Computed values

formula  space group  system  functional  remark  result  expt.
Sn₂SSe₃  P3̄m1  (0001) in-plane biaxial strain of -1%  PBE+D3(BJ)  -  CBM effective mass 0.29 m_0  -
TiSnSr₂O₆  Pmm2  -  revPBE  doubtful: it includes the strain energy of another functional's geometry  ΔHf -2.5 eV atom⁻¹  -
Cu₈O₂SeS  F4̄3m  (001) biaxial strain, ε∥ = -3%, ε⊥ = 0  rev-vdW-DF2  -  CBM effective mass 0.14 m_0  -
CuGaBr4  C2/m  -1% uniaxial strain along [010]  SevenNet-l3i5+D3(BJ) (machine-learned potential)  -  V/N 25 Å³/atom  -
AlCuAgPt  Pmmm  -1% strain applied along the [010] axis  r2SCAN meta-GGA  -  longest Cu–neighbour distance in the first coordination sphere 2.831 Å; average lateral strain 0.500 %  -
In3GaS6  R3  -3% biaxial strain in the (0001) plane  DFT-LDA  doubtful: the gap is so narrow that the bands may be inverted  CBM effective mass 0.06 m_0  -
rock-salt sodium bromide  -  (001) biaxial strain, ε∥ = -3.6%, ε⊥ = 0  AM05  without LO-TO splitting  highest Γ-point phonon frequency 165 cm^-1  NaBr (Fm-3m): highest zone-centre phonon = 135 cm⁻¹ (film, far-infrared transmission)
cobalt(II) oxide  R3m  (0001) in-plane biaxial strain of -2%  DFT (PBEsol)  -  largest atomic spin magnetic moment 1.970 μB; mean in-plane normal stress in the tension-positive convention -4.080 GPa  unstrained CoO (Fm-3m): ordered moment = 3.8 μB (for Co, bulk)
SnZrCa₂O₆  I4/m  with the lattice vectors of Ca₂ZrTiO₆  PBEsol0  -  computed Eg (direct) 6.835 eV  -
In₂ScYN₄  I4/mmm  [001]–[100] shear strain: +1.5%  DFT (PBE)  -  computed energy band gap 0.0 eV  -
AlBNP  P-6m2  +3% uniaxial strain along [11-20]  PET-OMat-S+D3(BJ) (machine-learned potential)  -  V/N 14 Å³/atom  -
anatase hafnia  I4₁/amd  -  r2SCAN meta-GGA  -  V/N 14 Å³/atom  HfO2 (P21/c): volume = 11.53 Å³/atom (diffraction)
In₄S₃Se₃  P2/m  -  DFT-LDA  -  V/N 23 Å³/atom  -
SnSi₇C₈  P3m1  (0001) in-plane biaxial strain of -2.4%  r2SCAN meta-GGA  -  V/N 11 Å³/atom  -
quartz-type germania  -  -  DFT (PBE)  -  V/N 14 Å³/atom  volume = 13.53 Å³/atom (diffraction)
CdPbGeS₄  I4̄  -  DFT (PBEsol)  -  CBM effective mass 1.14 m_0  -
HfTiSi  P6₃/mmc  (0001) in-plane biaxial strain of +1.2%  DFT (PBE)  doubtful  DOS near EF (about ±0.2 eV) 0.365 states/eV per atom  -
SiC₃  P4̄m2  -  DFT (PBE)  -  computed Eg (direct) 1.796 eV  -
ZnPb₂I₆  P3m1  with the lattice vectors of Pb₂CdI₆  HSE06@PBE  -  computed Eg (direct) 2.314 eV  -
Ba2TiMoO6  P4/mmm  -  DFT (PBEsol)  -  ΔHf -2.9 eV atom⁻¹  -
Ni₂Pt₃Cu₅  P2/m  -  DFT-LDA  doubtful  ΔHf 0.0 eV atom⁻¹  -
MnPtSb  I4̄m2  -  vdW-DF-cx  not the ground state; doubtful: it includes the strain energy of another functional's geometry  ΔHf -0.1 eV atom⁻¹  -
tetragonal BTO  -  uniaxial strain ∥ [100]: +1%, transverse dimensions constant  MACE-MPA-0 (machine-learned potential)  -  elastic strain energy 1.046 meV per atom; uniaxial tensile stress (negative in compression) 2.456 GPa  -
cupric oxide  P4₂/mmc  with the lattice vectors of AgO  DFT (PBE)  without LO-TO splitting  highest Γ-point phonon frequency 322 cm^-1  unstrained CuO (monoclinic (tenorite), C2/c): highest zone-centre phonon = 625 cm⁻¹ (powder, 300 K, Raman spectroscopy)
gallium arsenide  -  under 3 GPa  DFT-LDA  -  V/N 21 Å³/atom  GaAs (F-43m) at ambient pressure: volume = 22.59 Å³/atom (diffraction)
Pb₂SSe  R3̄m  -  HSEsol  -  computed energy band gap 0.8 eV  PbS0.5Se0.5 (alloy, Fm-3m): band gap = 0.33 eV (300 K)
BaSrTi2O6  P4mm  -  r2SCAN+rVV10  -  computed Eg (direct) 2.305 eV  BaSrTi2O6 (alloy, Pm-3m): smallest direct gap = 3.96 eV (film, optical transmittance)
chromium trioxide  Ama2  -  DFT-LDA  doubtful  CBM effective mass 6.11 m_0  -
NbWP₂Br₂  P6̄m2  -  rev-vdW-DF2  -  DOS near EF (about ±0.2 eV) 0.723 states/eV per atom  -
NbTaSb₂  Cm  -  PET-OMAD-S (machine-learned potential)  -  V/N 21 Å³/atom  -
Sn₂S₃Se  P3m1  (0001) in-plane biaxial strain of +2%  PBE+D3(BJ)  -  computed energy band gap 0.4 eV  -
HgCd₃S₃Se  P3m1  -  Stillinger-Weber (force field)  -  bulk modulus B0 59 GPa  -